Computed values

Q: What does r2SCAN give for NaLiSc2S4 (P3m1)?
A: The volume is 19 Å³ per atom.

Q: What does MACE-MPA-0 (machine-learned potential) give for LiZrIrSi (F-43m)?
A: The volume is 15 Å³ per atom.

Q: What does PBEsol give for PbMgSe2 (P4/mmm)?
A: The volume is 25 Å³ per atom.

Task: estimate the PET-OMat-S (machine-learned potential) result for aluminum antimonide (AlSb) (Cmcm).
Answer: volume 25 Å³ per atom
Measurements on AlSb (F-43m) find a volume of 28.86 Å³/atom (diffraction).

Task: estimate the SevenNet-l3i5 (machine-learned potential) result for LiAu4 (Immm).
Answer: volume 17 Å³ per atom

Q: What does r2SCAN give for monteponite (cadmium oxide) (-3% uniaxial strain along [001])?
A: The volume is 13 Å³ per atom.
Experimentally, unstrained CdO (Fm-3m) has a volume of 12.95 Å³/atom (diffraction).

Q: What does PBEsol give for ordered Ta0.5Nb0.5W3 (P4/mmm) (+2% biaxial strain in the (001) plane)?
A: The volume is 16 Å³ per atom.

Task: estimate the PET-MAD-S 1.6 (machine-learned potential) result for IrGa2 (Fm-3m).
Answer: volume 17 Å³ per atom
Experimentally, IrGa2 (Cmcm) has a volume of 15.32 Å³/atom (diffraction).